Simulation summary

[DFT-LDA] NiAs-type SnCu, 6 GPa: density of states within about 0.2 eV of the Fermi level = 0.279 states/eV per atom, mean Fermi velocity = 11.81 10⁵ m/s, Drude plasma energy (mean over directions) = 8.457 eV, Drude plasma energy (in the basal plane) = 8.795 eV, Drude plasma energy (along c) = 7.736 eV, resistivity times mean free path, ρλ (mean over directions) = 8.872 10⁻¹⁶ Ω m²
[MACE-MPA-0 (machine-learned potential)] AlH3 (R-3c): volume = 8.9 Å³/atom [expt.: AlH3 (Pnnm): volume 9.52 Å³/atom (293 K, diffraction)]
[PET-OMat-S (machine-learned potential)] MgSnN₂ (R3̄m): lowest optical phonon at the zone centre (negative if imaginary) = 183.6 cm⁻¹, mean lattice thermal conductivity at 300 K = 12.53 W/(m K), lattice thermal conductivity across the c axis at 300 K = 13.72 W/(m K), lattice thermal conductivity along the c axis at 300 K = 10.14 W/(m K), mean lattice thermal conductivity at 300 K with a single isotope of each element = 12.92 W/(m K)
[HSE06@PBE] GaCl₃ (R3̄c): calculated smallest direct gap = 2.932 eV
[DFT (PBEsol)] B2 ScRu (Pm3̄m): volume = 15.9 Å³/atom [expt.: volume 16.43 Å³/atom (diffraction)]
[Stillinger-Weber (force field)] Hg₄Te₃Se (P4̄3m): volume = 32.2 Å³/atom
[PET-OMAD-S (machine-learned potential)] NiSi2 (Fm-3m), at 6 GPa: lowest optical phonon at the zone centre (negative if imaginary) = 338.3 cm⁻¹
[SCAN] Cd₂STe (P4̄m2): calculated smallest direct gap = 0.836 eV
[BLYP] rock-salt ScSb (Fm-3m), at 4.5 GPa: density of states within about 0.2 eV of the Fermi level = 0.169 states/eV per atom, mean Fermi velocity = 6.351 10⁵ m/s
[DFT (PBEsol)] body-centered cubic V, -0.75% biaxial strain parallel to (110): density of states within about 0.2 eV of the Fermi level = 1.699 states/eV per atom, mean Fermi velocity = 4.107 10⁵ m/s, Drude plasma energy (mean over directions) = 8.486 eV, resistivity times mean free path, ρλ (mean over directions) = 3.323 10⁻¹⁶ Ω m², energy relative to the unstrained cell = 0.795 meV/atom, mean in-plane stress, positive in tension = -1.376 GPa [expt.: unstrained V (Im-3m): plasma energy 5.16 eV (Drude fit by eye to infrared optical constants)]
[hybrid DFT (HSE06)] wurtzite ZnO (P63mc), +2% biaxial strain in the (0001) plane: calculated band gap = 2.52 eV [expt.: unstrained ZnO (wurtzite, P63mc): band gap 3.2 eV]
[DFT (r2SCAN)] PdPtSn₂ (P3̄m1): elastic constant C13 = 92.26 GPa, elastic constant C33 = 227.0 GPa, elastic constant C44 = 61.54 GPa, Drude plasma energy (mean over directions) = 7.240 eV, Drude plasma energy (in the basal plane) = 8.028 eV, Drude plasma energy (along c) = 5.324 eV